Tl7O2F3 [Cm] | r²SCAN+rVV10 | volume per atom: 22.6 Å^3/atom
La<sub>4</sub>Co<sub>3</sub>O<sub>10</sub> [Fmm2, no. 42] | r²SCAN+U | volume per atom: 12.2 Å^3/atom
Pb<sub>2</sub>Th<sub>5</sub>O<sub>12</sub> [I4/mmm, no. 139] | DFT-PBEsol | volume per atom: 15.5 Å^3/atom
chromic fluoride [Imma, no. 74] | hybrid DFT (HSE06) | volume per atom: 12.9 Å^3/atom
F5RbTi [R-3c] | r²SCAN+U | volume per atom: 16.6 Å^3/atom
Ni<sub>5</sub>Zr<sub>3</sub>Te<sub>6</sub> [P1, no. 1] | r²SCAN+rVV10 | volume per atom: 22.4 Å^3/atom
Tl<sub>2</sub>MnSiSe<sub>4</sub> [I-42m, no. 121] | DFT (r2SCAN) | volume per atom: 26.8 Å^3/atom
monoclinic copper germanium sulphide [Cc, no. 9] | DFT (r2SCAN) | volume per atom: 18.3 Å^3/atom
Cs<sub>3</sub>Au<sub>3</sub>SbP [R3m, no. 160] | r²SCAN+rVV10 | volume per atom: 33.9 Å^3/atom
NaCu2VO4 [I-42m], no spin | DFT (r2SCAN) | volume per atom: 12.1 Å^3/atom
Ta5NiGaP [Fmmm], no spin | DFT (r2SCAN) | volume per atom: 15.7 Å^3/atom
CuZn<sub>2</sub>InS<sub>4</sub> [Pmn2<sub>1</sub>, no. 31] | hybrid DFT (HSE06) | volume per atom: 20.8 Å^3/atom
Li<sub>6</sub>Ni<sub>13</sub>Si<sub>6</sub>O<sub>32</sub> [C2/m, no. 12] | r²SCAN+U | volume per atom: 9.0 Å^3/atom
Li<sub>7</sub>Ag<sub>2</sub>Bi<sub>3</sub> [Imm2, no. 44] | DFT (r2SCAN) | volume per atom: 19.3 Å^3/atom
ScSbO4 [I-4m2] | DFT (r2SCAN) | volume per atom: 13.3 Å^3/atom
full-Heusler Co<sub>2</sub>MnGa | DFT (r2SCAN) | volume per atom: 11.4 Å^3/atom
RbSc<sub>2</sub>SbS<sub>5</sub> [Fmmm, no. 69] | DFT (r2SCAN) | volume per atom: 24.8 Å^3/atom
Ba<sub>2</sub>Pb [Fm-3m, no. 225] | DFT-PBE | volume per atom: 51.6 Å^3/atom
HgGa4Sb4Se [R3m] | hybrid DFT (HSE06) | volume per atom: 29.0 Å^3/atom
PbLa<sub>2</sub>CuO<sub>6</sub> [P2<sub>1</sub>/c, no. 14] | DFT (r2SCAN) | volume per atom: 13.8 Å^3/atom
ordered W<sub>0.5</sub>Mo<sub>0.5</sub>IBr<sub>2</sub> [C2, no. 5] | r²SCAN+U | volume per atom: 35.7 Å^3/atom
Li2O4RbTa [Ama2] | DFT (r2SCAN) | volume per atom: 14.8 Å^3/atom
YAlGe [Pnma] | DFT (r2SCAN) | volume per atom: 20.2 Å^3/atom; vs experiment: YAlGe (Cmcm): volume 20.31 Å³/atom (diffraction)
UPS [P4/nmm, no. 129] | DFT-PBEsol | volume per atom: 17.8 Å^3/atom; vs experiment: volume 19.34 Å³/atom (diffraction)